Simulation summary

Crystal, Symmetry, System, Method, Result, expt.
Na2S6Sn2Zn, "Fdd2, orthorhombic", -, r²SCAN0, formation energy per atom -0.90 eV atom⁻¹, -
zinc tungstate (ZnWO4), "P2/c, monoclinic", -, "HSE06, corrected for spin-orbit coupling", theoretical band gap Eg 4.52 eV, -
cerium hexaboride (CeB6), "Pm-3m, cubic", -, r²SCAN0, spin magnetic moment μS on the cerium atom 1.00 Bohr magnetons, "ordered moment = 0.7 μB (CaB6 type, for Ce, 1.3 K)"
palladium iodate (Pd(IO3)2), "Pbca, orthorhombic", -, r²SCAN+rVV10, formation energy per atom -0.35 eV atom⁻¹, -
niobium nitride (NbN), "Fm-3m, cubic", -, PBE+D3, isotropic shear modulus 138 GPa; effective isotropic Young modulus Y 362 GPa; Poisson's ratio (polycrystalline average) 0.316; C11 735 GPa; C12 125 GPa; C13 125 GPa, "shear modulus = 165 GPa (Voigt average of elastic constants measured by neutron scattering), Young's modulus = 360 GPa (cubic, 298 K), Poisson's ratio = 0.26 (sound velocity), C11 = 608 GPa (295 K, neutron scattering), C12 = 134 GPa (295 K, neutron scattering)"
STGS (Sr3Ga3TaSi2O14), "P321, trigonal", -, r²SCAN+D4, V/N 13.1 Å3/atom, volume = 13.15 Å³/atom (diffraction)
filled skutterudite Fe4P12Pr, -, -, HSE06+D3, formation energy per atom -0.58 eV atom⁻¹, -
Li2In2GeS6, Cc, on the r2SCAN structure, HISS, theoretical band gap Eg 3.57 eV, band gap = 3.45 eV